Formula & Symmetry & System & Method & Formation energy from the elements [eV atom⁻¹] & observed \\
\hline
orthorhombic Li$_{2}$NiF$_{4}$ & Imma & - & DFT (PBE) & -2.4 & - \\
CsCl-type ScRu & - & - & DFT (r2SCAN) & -0.6 & formation enthalpy = -89 kJ/mol (give or take 0.023, by direct synthesis calorimetry) \\
rhombohedral NaCrTe$_{2}$ & R$\bar{3}$m & - & DFT (PBE) & -0.5 & - \\
trigonal RbRa$_{2}$SbBr$_{2}$ & P$\bar{3}$m1 & - & r2SCAN+rVV10 & -1.8 & - \\
tetragonal Rb$_{2}$BaOs$_{2}$O$_{7}$ & I4/mmm & - & DFT (r2SCAN) & -1.7 & - \\
monoclinic Mg$_{5}$(BO$_{3}$)$_{2}$I$_{4}$ & P2 & - & DFT (PBE) & -2.1 & - \\
hexagonal LuScCo$_{6}$B$_{4}$ & P6/mmm & - & DFT (r2SCAN) & -0.5 & - \\
monoclinic Te$_{8}$Se & C2 & - & r2SCAN+rVV10 & 0.0 & - \\
half-Heusler GdPdBi & - & - & DFT (PBE) & -0.9 & - \\
Li13N3S2 & Amm2 & - & r2SCAN+rVV10 & -0.8 & - \\
tetragonal AgRuF$_{8}$ & P4/nmm & - & DFT (PBE) & -1.5 & - \\
VGeSb & P4/nmm & - & DFT (r2SCAN) & -0.2 & - \\
CaBr2F8 & P4/mcc & - & BEEF-vdW & -1.8 & - \\
cubic NiCSe & P2$_{1}$3 & nonmagnetic calculation & DFT (PBE) & 0.7 & - \\
Li2B2O3F2 & I-4 & - & DFT (r2SCAN) & -2.8 & - \\
L10 CrPd & P4/mmm & - & DFT (PBE) & 0.0 & - \\